First-principles data

Task: estimate the r2SCAN result for cubic ZrN.
Answer: electron-phonon coupling constant λ 0.839 and electronic mean free path ℓ at 300 K 4.777 nm
Measurements on ZrN (Fm-3m) find an electron–phonon coupling constant of 0.627 (by McMillan's formula from the critical temperature).

Q: What does PBEsol give for Nb (Im-3m, cubic)?
A: The electron-phonon coupling constant λ is 1.386 and the electronic mean free path ℓ at 300 K is 2.751 nm.
In the lab, Nb (Im-3m) shows an electron–phonon coupling constant of 1.16 (femtosecond pump-probe reflectivity).

Q: What does PBEsol give for Mo (Im-3m, cubic) (shear strain of +3% between the [001] and [110] directions)?
A: The electron-phonon coupling constant λ is 0.432 and the electronic mean free path ℓ at 300 K is 12.61 nm.
In experiments on Mo (bcc, Im-3m), the electron–phonon coupling constant is 0.41 (by McMillan's formula, Coulomb pseudopotential taken as 0.13).

Q: What does r2SCAN give for OsTi (Pm-3m, cubic) (lattice fixed to that of HfOs)?
A: The electron-phonon coupling constant λ is 0.087 and the electronic mean free path ℓ at 300 K is 42.26 nm.

Task: estimate the PBEsol result for PdTe2 (P-3m1) (-1.5% uniaxial strain along [11-20]).
Answer: electron-phonon coupling constant λ 0.521 and electronic mean free path ℓ at 300 K 8.080 nm
As measured, unstrained PdTe2 (P-3m1) has an electron–phonon coupling constant of 0.59 (polycrystal, by McMillan's formula, McMillan formula with mu* = 0.13).

Q: What does PBEsol give for rock-salt YSb (Fm-3m)?
A: The electron-phonon coupling constant λ is 0.110 and the electronic mean free path ℓ at 300 K is 28.97 nm.

Task: estimate the r2SCAN result for MgCu2-type W2Zr (+1% (110) biaxial strain).
Answer: electron-phonon coupling constant λ 0.205 and electronic mean free path ℓ at 300 K 15.93 nm

Task: estimate the r2SCAN result for Pt (Fm-3m, cubic) (under 1.5 GPa pressure).
Answer: electron-phonon coupling constant λ 0.676 and electronic mean free path ℓ at 300 K 5.236 nm
Measurements on Pt (Fm-3m) at ambient pressure find an electron–phonon coupling constant of 0.6 (empirical, from tunnelling, Tc and specific heat).

Q: What does r2SCAN give for WNb (Pm-3m, cubic) (1/1 superlattice)?
A: The electron-phonon coupling constant λ is 0.278 and the electronic mean free path ℓ at 300 K is 15.69 nm.

Q: What does PBEsol give for NbW7 (Pm-3, cubic) (remark: doubtful)?
A: The electron-phonon coupling constant λ is 0.304 and the electronic mean free path ℓ at 300 K is 8.394 nm.

Task: estimate the r2SCAN result for purple gold (Al2Au) (under 7.5 GPa pressure).
Answer: electron-phonon coupling constant λ 0.325 and electronic mean free path ℓ at 300 K 19.99 nm

Q: What does PBEsol give for fcc Ca (Fm-3m, cubic)?
A: The electron-phonon coupling constant λ is 0.151 and the electronic mean free path ℓ at 300 K is 15.84 nm.